Simulation summary

olivine LiScGeO4; DFT-r2SCAN; D_calc: 3.95 g/cm3; energy above the convex hull of competing phases: 5 meV per atom; E_coh: 5.67 eV/atom
Cs4Pt2O [C2/m, No. 12]; DFT-HSE06; theoretical electronic band gap: 1.87 eV
KOH·2H2O [P4mm, No. 99], compare: mixture; RPBE; V0 (RPBE): 11.60 Å³ per atom; RPBE formation energy: -1.059 eV/atom [experiment: KOH(H2O)2 (phase not stated): formation enthalpy -251.2 kcal/mol, or -1.21 eV/atom (298.15 K)]
Ti6TlBi [Pm-3]; DFT-PBEsol; formation energy from the elements: -0.12 eV/atom
PbTcO4 [I41/a, No. 88]; DFT-r2SCAN; average volume per atom: 14.9 Å³ per atom
Hf3Nb2N4 [R-3m, No. 166]; DFT-r2SCAN; modulus of rigidity: 86.4 GPa; Young's modulus E: 234 GPa
LaOs5B4 [P2/m, No. 10]; DFT-PBE; D_calc: 14.76 g/cm3; energy above the convex hull of competing phases: 165 meV per atom; E_coh: 7.31 eV/atom; electronic DOS g(EF): 0.43 per eV per atom
Ni3SbO6 [P1, No. 1]; r²SCAN+U; net magnetic moment μ: 0.00 μ_B/atom
Y2Pt5Au [Pbam, No. 55]; DFT-r2SCAN; D_calc: 16.01 g/cm3; energy above the convex hull of competing phases: -22 meV per atom; E_coh: 6.04 eV/atom; electronic DOS g(EF): 0.40 per eV per atom
W12P7 [P-6, No. 174]; DFT-PBE; average volume per atom: 14.6 Å³ per atom
Na2W3O10 [I4/mmm, No. 139]; DFT-r2SCAN; average volume per atom: 12.2 Å³ per atom
Li2BaMg2 [I4/mmm]; DFT-PBE; average volume per atom: 30.8 Å³ per atom
Ti2Ta5Ga3C4 [P63/mmc, No. 194]; DFT-PBEsol; D_calc: 11.17 g/cm3; electronic DOS g(EF): 0.39 per eV per atom
BaHgGeSe4 [Ama2, No. 40]; DFT-PBE; average volume per atom: 31.5 Å³ per atom [experiment: volume 29.65 Å³/atom (153 K, diffraction)]
Ni2Ta5Se12 [C2/m, No. 12]; r²SCAN+rVV10; average volume per atom: 22.3 Å³ per atom
LiTaOF4 [I-4]; r²SCAN+rVV10; average volume per atom: 12.7 Å³ per atom
U4CN3 [Pm-3m, No. 221]; DFT-r2SCAN; formation energy from the elements: -1.21 eV/atom
Mn2TlAsTe [I4mm, No. 107], transition: Néel; r²SCAN+rVV10 fit to orders; molecular-field Néel point (fit to ordered spin states): 1225 K; paramagnetic Curie temperature θp by total-energy mapping of magnetic orders: -2120 K
BaSrCeSnO6 [F-43m, No. 216]; DFT-r2SCAN; average volume per atom: 15.4 Å³ per atom
LiCuFe2S4 [P-1, No. 2]; DFT-r2SCAN; D_calc: 3.50 g/cm3; E_coh: 4.02 eV/atom
Na4CuMn5O10 [C2/m]; DFT-r2SCAN; average volume per atom: 10.5 Å³ per atom
YMn2GeSi [I4mm, No. 107]; DFT-r2SCAN; modulus of rigidity: 60 GPa; Young's modulus E: 148 GPa
SrNi4P2 [P42/mnm, No. 136]; DFT-r2SCAN; average volume per atom: 13.5 Å³ per atom
LaAcNi2O5 [P4/mmm, No. 123]; r²SCAN+U+rVV10; net magnetic moment μ: 0.00 μ_B/atom
Sr2BeN2 [C2/m, No. 12]; DFT-r2SCAN; formation energy from the elements: -0.88 eV/atom
sodium acid fluoride (NaHF2) [Fdd2, No. 43]; DFT-PBE; average volume per atom: 14.7 Å³ per atom [experiment: NaHF2 (R-3m): volume 11.98 Å³/atom (diffraction)]
CsTlO2 [C2/c, No. 15]; HSE06+D3; average volume per atom: 21.2 Å³ per atom
LaCoRuSi2 [I-4m2, No. 119]; DFT-r2SCAN; D_calc: 6.94 g/cm3; energy above the convex hull of competing phases: 13 meV per atom; E_coh: 5.64 eV/atom; electronic DOS g(EF): 0.56 per eV per atom
Ti2HgN [P63/mmc]; DFT-r2SCAN; average volume per atom: 14.2 Å³ per atom
chromium(IV) oxide (CrO2) [R-3m, No. 166]; DFT-r2SCAN (remark: the magnetic order is undecided); largest atom-resolved magnetic moment: 1.84 μB; μ0M: 0.71 T; absolute DOS spin polarization at EF: 100 %; energetic preference for ferromagnetism over the lowest-lying alternative ordering: 3 meV per magnetic atom [experiment: CrO2 (P42/mnm): saturation magnetisation 0.647 T (298 K)]
K2CeS3 [Cmmm]; DFT-r2SCAN; net magnetic moment μ: 0.00 μ_B/atom
copper zinc tin sulphide (Cu2ZnSnS4) [I-4, No. 82]; r²SCAN+rVV10; net magnetic moment μ: 0.00 μ_B/atom